Simulation summary

| Formula | Space group | System | Theory | Remark | Result | experiment |
|---|---|---|---|---|---|---|
| SnPb2CGe2 | I-4m2, no. 119 | - | r2SCAN+rVV10 | doubtful: it includes the strain energy of another functional's geometry | E_f 0.68 eV per atom | - |
| c-zirconium dioxide | - | - | GW (G0W0@PBE) | - | calculated band gap 4.67 eV | band gap 5.8 eV (cubic fluorite, indirect) |
| CdSnF6 | R-3, no. 148 | +1.5% equibiaxial strain in (0001) | DFT (PBE) | - | c lattice constant 14.61 Å; density ρ 4.141 g cm⁻³; average nearest-neighbor distance 2.032 Å; minimum first-shell distance around Cd 2.256 Å; maximum first-shell Cd–neighbour separation r_max 2.256 Å; (0001) out-of-plane strain -0.960 % | unstrained CdSnF6 (R-3): a = 5.37, c = 14.47 Å (diffraction) |
| Zn3STe2 | C222, no. 21 | biaxially strained by +2.4% in the (001) plane, cell otherwise fixed | DFT (PBEsol) | - | direction-averaged hole mass mh (harmonic mean) 0.212 m_0; energy difference ΔE with respect to the unstrained lattice 9.603 meV per atom; average in-plane normal stress (+ tensile, − compressive) 2.769 GPa | - |
| SbAlPAs | Pmm2, no. 25 | - | PET-OMAD-S (machine-learned potential) | - | G_VRH 30.36 GPa; Hill-averaged Young's modulus 76.33 GPa; polycrystalline Poisson's ratio ν (Hill average) 0.257; longitudinal sound speed in the polycrystalline material 4.335 km/s; shear sound speed (polycrystalline) 2.478 km/s; Debye temperature from elastic constants 295.4 K | - |
| InAl2P3 | Pmm2 | +3% uniaxial strain along [010] | DFT (r2SCAN) | - | cell parameter a 3.962 Å; lattice constant b 12.27 Å; c lattice constant 5.520 Å; density ρ 3.239 g cm⁻³; average nearest-neighbor distance 2.409 Å; minimum first-shell distance around P 2.369 Å | - |
| β-strontium cyanamide | - | - | optB88-vdW | - | me* 0.59 m_0 | - |
| titanium monoselenide | P63/mmc, no. 194 | +1.2% equibiaxial strain in (0001) | DFT (PBEsol) | - | density of states within about 0.2 eV of the Fermi energy 0.635 states/eV per atom; energy difference ΔE with respect to the unstrained lattice 2.872 meV per atom; average in-plane normal stress (+ tensile, − compressive) 2.133 GPa | - |
| SrCoPt3As6 | C2/c, no. 15 | - | DFT (PBE) | - | largest on-site spin moment 0.000 Bohr magnetons | - |
| YZnGaO4 | R3m, no. 160 | - | BLYP | doubtful: it includes the strain energy of another functional's geometry | E_f -2.43 eV per atom | - |
| TiSn3Se8 | C2/m, no. 12 | - | r2SCAN+D3(BJ) | - | minimum first-shell distance around Sn 2.691 Å; maximum first-shell Sn–neighbour separation r_max 2.741 Å | - |
| rock-salt ScN | Fm-3m | - | hybrid DFT (HSE06) | - | calculated Eg^dir 2.017 eV | smallest direct gap 2.1 eV (rock-salt) |
| tetragonal PTO | - | - | DFT (PBE) | - | density ρ 7.161 g cm⁻³; average nearest-neighbor distance 1.991 Å; cell parameter a 3.844 Å; c lattice constant 4.757 Å; minimum distance from Pb to any other atom 2.479 Å | density 7.9 g/cm³ (single crystal), a = 3.899, c = 4.167 Å (158 K, diffraction) |
| InAlPAs | P3m1, no. 156 | biaxially strained by -2.4% in the (0001) plane, cell otherwise fixed | DFT (PBE) | - | energy difference ΔE with respect to the unstrained lattice 14.41 meV per atom; average in-plane normal stress (+ tensile, − compressive) -4.050 GPa | - |
| PZT 50/50 | Pmm2, no. 25 | - | DFT (PBE) | doubtful | me* 0.33 m_0 | - |
| spinel hafnium(IV) nitride | - | - | MS2 | - | volume 13.1 Å3/atom | Hf3N4 (I-43d): volume 10.75 Å³/atom (diffraction) |
| lithium thiogallate | R3m, no. 160 | - | MACE-MPA-0 (machine-learned potential) | - | stiffness matrix element C11 96.70 GPa; stiffness matrix element C12 75.64 GPa; stiffness matrix element C13 17.22 GPa; stiffness matrix element C33 104.5 GPa; stiffness matrix element C44 0.79 GPa | - |
| calcium disilicide | P4132, no. 213 | - | DFT (PBE) | without LO-TO splitting | maximum zone-center phonon frequency (no LO-TO splitting) 442 cm⁻¹ | CaSi2 (layered Zintl phase, R-3m): highest zone-centre phonon 415 cm⁻¹ (powder, Raman spectroscopy) |
| Ge3Si | P3m1, no. 156 | +1.2% uniaxial deformation along [1-100] | PET-OMAD-S (machine-learned potential) | - | energy difference ΔE with respect to the unstrained lattice 1.150 meV per atom; uniaxial stress (tension positive) 1.388 GPa | - |
| PtAgCuAl | Pmmm, no. 47 | +0.8% uniaxial deformation along [010] | optB88-vdW | - | density of states within about 0.2 eV of the Fermi energy 0.367 states/eV per atom; average electron speed at the Fermi level 7.371 10⁵ m/s; energy difference ΔE with respect to the unstrained lattice 0.183 meV per atom; uniaxial stress (tension positive) 0.469 GPa | - |
| TiSiTe | - | nanosheet, in the ZrSiTe lattice | DFT (r2SCAN) | without LO-TO splitting | maximum zone-center phonon frequency (no LO-TO splitting) 347 cm⁻¹ | - |
| MoReSe4 | P-6m2, no. 187 | external pressure of 3 GPa | rev-vdW-DF2 | - | density of states within about 0.2 eV of the Fermi energy 0.537 states/eV per atom | - |
| W2CoPt | Pmm2, no. 25 | external pressure of 2 GPa | revTPSS | - | density of states within about 0.2 eV of the Fermi energy 0.555 states/eV per atom; average electron speed at the Fermi level 4.567 10⁵ m/s | - |
| magnesium oxide | P42/mnm, no. 136 | - | LAK | - | me* 0.38 m_0 | - |